First-principles data

SnZnO₂ in P3m1, #156
functional: r2SCAN
calculated band gap: 0.59 eV

In₂SbBi in R3m, #160, (0001) biaxial strain, ε_∥ = +1.6%, ε_⊥ = 0
functional: PBE+D3(BJ)
calculated band gap: 0.00 eV

LaCuSTe in P21/c
functional: HSEsol
calculated band gap: 1.03 eV

Ga₅P₃As₂ in R3m, #160
functional: PBE
calculated band gap: 0.85 eV
measured: GaAs0.4P0.6 (alloy, F-43m): band gap 2.1 eV (300 K)

In₅P₂Sb₃ in I-4m2, #119
functional: PBE
calculated band gap: 0.00 eV

Cu₂MnN₂ in P-3m1, #164
functional: HSE06
calculated band gap: 0.00 eV

In₃Al₂P₃As₂ in Imm2, #44
functional: HSE06
calculated band gap: 1.85 eV

Hg₂PBr in P3m1, #156
functional: PBE+SOC
calculated band gap: 0.00 eV